Computed values

## NaSr3Si4 (Pmm2)
r2SCAN results
contrast of the reflectance between polarisations at 300 nm: 16 points

## ordered HgAs0.5P1.5 (P2_1)
HSE06 results
calculated band gap: 1.6 eV

## Zn5Ga20O2N22 (Imm2)
r2SCAN results
magnetic moment: 0.0 μB per atom

## rocksaline MgMoN2
r2SCAN results
lattice thermal conductivity along a at 300 K by the Boltzmann equation in r2SCAN: 67.24 W/(m K)
lattice thermal conductivity along b at 300 K by the Boltzmann equation in r2SCAN: 67.24 W/(m K)
lattice thermal conductivity along c at 300 K by the Boltzmann equation in r2SCAN: 30.48 W/(m K)
free path beyond which half of the heat is carried at 300 K by the Boltzmann equation in r2SCAN: 84.3 nm
mean lattice thermal conductivity with one isotope of each element at 300 K by the Boltzmann equation in r2SCAN: 67.13 W/(m K)
share of the heat-carrying phonons' scattering that is by four-phonon collisions at 300 K by the Boltzmann equation in r2SCAN: 1.7 %

## Bi2OSe2 (P4/nmm), carriers: holes
PBEsol, with HSE06's band energies results
acoustic phonons' share of the holes' resistance, to the nearest 5%: 5 %
holes' density-of-states mass on HSE06's bands: 1.35 mₑ

## LaBiTh2O4 (P4/mmm)
HSE06 results
calculated least direct gap: 0.99 eV
density: 9.53 g/cm³
energy above competing phases: 106 meV/atom

## beta-indium monoselenide, temperature: 300
HSE06+D3 results
lattice thermal conductivity along c at 300 K by the Boltzmann equation in HSE06: 2.11 W/(m K)
measured: InSe (R3m): thermal conductivity = 0.76 W/(m K) (along c, 295 K, time-domain thermoreflectance)

## Ge3NbN5 (P-3m1)
r2SCAN results
width of the hyperbolic range of photon energy: 0.00 eV
chroma C*: 5
lightness L*: 58
redness a*: 1
yellowness b*: 5
share of sunlight that a flat surface absorbs: 77 %

## cubic SrCuO3
r2SCAN results
least plasma energy over polarisations: 4.86 eV
ratio of the second-greatest to the greatest of the three principal plasma energies: 1
share of sunlight that a flat surface absorbs: 32 %
transmittance of daylight through a film 200 nm thick: 0.00 %
plasmonic quality −ε1/ε2 at 555 nm: 1.03
reflectance at 555 nm: 63 %

## Y3S4 (I-43d)
r2SCAN results
density: 4.56 g/cm³
energy above competing phases: 101 meV/atom
cohesive energy: 5.74 eV/atom
states at Fermi level: 0.63 per eV per atom

## ZnAl2SnP4 (I-4), temperature: 300
r2SCAN results
lattice thermal conductivity along c at 300 K by the Boltzmann equation in r2SCAN: 29.44 W/(m K)

## Ag4Hf3S8 (P4_332)
HSE06 results
calculated band gap: 2.2 eV

## GaSCl (P2_13)
r2SCAN results
Debye mean of the sound speeds: 1.60 km/s
highest sound speed in any direction: 2.73 km/s
lowest sound speed in any direction: 1.07 km/s
acoustic impedance of a polycrystal: 7.1 MRayl
least lattice thermal conductivity at 300 K by Cahill's model: 0.34 W/(m K)

## PtSnO4 (I4_1md)
HSE06 results
calculated least direct gap: 2.65 eV

## ZnGa3 (Pm-3m)
r2SCAN results
density: 6.75 g/cm³
energy above competing phases: 129 meV/atom
cohesive energy: 2.37 eV/atom
states at Fermi level: 0.30 per eV per atom

## ZnGaPS (R3m)
HSE06 with spin-orbit coupling where it matters, over all directions results
electron effective mass: 0.36 electron masses

## zincblende manganese telluride
r2SCAN+rVV10 results
largest atomic moment: 4.34 μB
magnetisation: 0.00 T
lead of parallel spins over the best other order: -110 meV per magnetic atom
measured: MnTe (P63/mmc): ordered moment = 4.35 μB (single crystal, for Mn, single-crystal neutron diffraction at 90 K)

## Bi8Sb (P-3m1)
r2SCAN, intrinsic part, bands filled at 300 K results
spin Hall conductivity in r2SCAN with the spin along its own flow: 208 ħ/e S/cm
spin Hall conductivity in r2SCAN: 25 ħ/e S/cm

## zirconium ditelluride (R-3m)
r2SCAN+D4 results
formation energy: -1.1 eV per atom
measured: ZrTe2 (P-3m1): formation enthalpy = -294.1 kJ/mol, or -1.016 eV/atom (powder, 298.15 K, fluorine combustion calorimetry)

## ThRhPd2 (Cmcm), no spin
r2SCAN+rVV10 results
formation energy: -0.9 eV per atom

## PaMnC2 (P4/nmm)
r2SCAN results
shear modulus: 129 GPa
Young's modulus: 327 GPa

## NaSc4B4O2N (P-3m1), spin-orbit: if heavy
r2SCAN results
phonon-limited resistivity at 300 K along the best direction: 45.00 μΩ cm
ratio of the highest to the lowest resistivity by direction: 16.85
phonon-limited resistivity at 77 K by Ziman's formula in r2SCAN, with any correction for spin-orbit coupling: 2.53 μΩ cm
rise of the phonon-limited resistivity with temperature at 300 K in r2SCAN, with any correction for spin-orbit coupling: 0.501 % per K
Drude lifetime of the electrons at 300 K in r2SCAN, with any correction for spin-orbit coupling: 13.6 fs
plasma energy in r2SCAN, with any correction for spin-orbit coupling: 2.34 eV

## CsYNi4Hf4Te10 (Cm), temperature: 300
HSE06 results
lattice thermal conductivity along c at 300 K by the Boltzmann equation in HSE06: 0.09 W/(m K)

## Mn2PtO6 (P-31m)
r2SCAN+U results
formation energy: -1.4 eV per atom